Calculated properties

With GGA-PBEsol, we obtain for Cu2CoSnTe4 (C2) a magnetization M of 0.00 μB/atom.
Calculations on trigonal TaWCrC (P3m1) with MACE-MPA-0 (machine-learned potential) yield a volume per atom of 13.3 Å3/atom.
Calculations on CaLuVO4 (Aem2) with PBE+U yield a magnetization M of 0.29 μB/atom.
With PET-OMat-S (machine-learned potential), we obtain for Hf3VAlSi3 (Pm) (+3.6% uniaxial strain along [010]) a strain energy of 11.27 meV atom⁻¹ and a uniaxial stress (tension positive) of 5.858 GPa.
With HSE06, we obtain for MgO a calculated smallest direct gap of 6.585 eV. When it is measured, the band gap is 7.8 eV (rock-salt, approximate).
Calculations on ZnO (P4/mmm) (-1% biaxial strain in the (001) plane) with rev-vdW-DF2 yield a length of lattice vector a of 2.812 Å, a volumetric mass density of 4.793 g/cm³, an average nearest-neighbor distance of 1.989 Å, a minimum first-shell coordination distance d_min of O of 1.989 Å and a maximum first-shell bond length around oxygen of 1.989 Å. As measured, unstrained ZnO (zincite, P63mc) has a density of 5.61 g/cm³.
With rVV10, we obtain for thortveitite-type Mg2As2O7 a calculated energy gap of 3.21 eV.
Calculations on cubic CsPbF3 (Pm-3m) with PET-OMAD-S (machine-learned potential) yield a volume per atom of 22.3 Å3/atom. As measured, it has a volume of 21.77 Å³/atom (diffraction).
With PET-MAD-S 1.6 (machine-learned potential), we obtain for B27 TiSi (+1.6% biaxial strain in the (010) plane, other dimensions held) a strain energy of 7.396 meV atom⁻¹ and an average in-plane normal stress (+ tensile, − compressive) of 4.957 GPa.
With MACE-MPA-0 (machine-learned potential), we obtain for CdI2-type PdTe2 (at 6 GPa) a volume per atom of 23.2 Å3/atom. In the lab, PdTe2 (P-3m1) at ambient pressure shows a volume of 23.90 Å³/atom (113 K, diffraction).
Calculations on B2 PdTi (Pm-3m) with GGA-PBEsol (remark: without LO-TO splitting) yield an ω_max(Γ) of 175 cm-1.
With GGA-PBEsol, we obtain for rhombohedral CaZnO2 (R-3m) a volume per atom of 11.4 Å3/atom.